DFT results

GGA-PBEsol run on wurtzite indium antimonide, -4.5% (0001) biaxial strain, out-of-plane dimension fixed (remark: without LO-TO splitting) finished: highest-frequency Γ mode without LO–TO splitting = 196 cm-1 [measured: unstrained InSb (zincblende, F-43m): highest zone-centre phonon 179.6 cm⁻¹ (300 K, polarized micro-Raman)]